Calculated properties

InGaAl2P3As (Amm2) (Amm2 order with 100% unlike pairs) was studied in PET-MAD-S 1.6 (machine-learned potential), where its volume per atom equals 22.2 Å³ per atom. zinc-blende SiGe (F-43m) was studied in WC, where its volume per atom equals 21.3 Å³ per atom. Mg5Al3 (C2) was studied in r²SCAN, where its density of states within about 0.2 eV of the Fermi energy equals 0.406 states/eV per atom. Experimentally, MgTiO3 (R-3) has a band gap of 3.7 eV (298 K). Within GW (G0W0@PBE), MgTiO3 (magnesium titanate) (P4mm) is found to have a calculated band gap Eg of 4.57 eV. Within GGA-PBEsol, CsPbBr3 (cesium lead bromide) (I4/mcm) is found to have a calculated minimum direct energy gap of 1.846 eV. Within GGA-PBEsol, W4GeSi7 (Pm) (+0.8% biaxial strain parallel to (001)) is found to have a calculated band gap Eg of 0.00 eV. PbSnCl6 (R3) was studied in PBEsol+D3(BJ), where its E_f equals -1.16 eV atom⁻¹. Within GGA-PBEsol, PtCuAl2 (P2/m) is found to have a shortest Pt–X distance (X in the first shell) of 2.604 Å and a distance from Pt to its farthest first-shell neighbor of 2.831 Å. Within GGA-PBEsol, ZrMoO2 (P-6) is found to have a density of states within about 0.4 eV of the Fermi energy of 0.661 states/eV per atom. In the lab, CuAl0.5Ga0.5O2 (alloy, R-3m) shows a band gap of 2.84 eV (optical absorption). Cu2GaAlO4 (P-3m1) was studied in HSE06+D3(BJ), where its calculated band gap Eg equals 2.87 eV. ZrSn3Se8 (P-3m1) was studied in HSE, where its calculated minimum direct energy gap equals 1.379 eV. TaNb5C6 (P-6m2) (on the lattice of TaNb5N6) was studied in r²SCAN, where its density of states within about 0.4 eV of the Fermi energy equals 0.676 states/eV per atom.